Compound  Symmetry  Case  Theory  Ionization energy [eV]  lab value
monoclinic ordered MoS1.5Se0.5  P21/m, No. 11  two-dimensional crystal, 2 layers  LDA  5.3  -
zinc-blende ZnS  F-43m  (110) surface, 3.8 Å film  PBE  6.1  ionisation energy 7.5 eV ((110) face, photoemission)
ordered Sc0.5In0.5N  -  (11-20) slab, about 7 Å thick  HSEsol  5.3  -
rhombohedral ordered InAs0.5Sb0.5  R3m, No. 160  (11-20) face, 11.2 Å film  PBEsol  4.7  -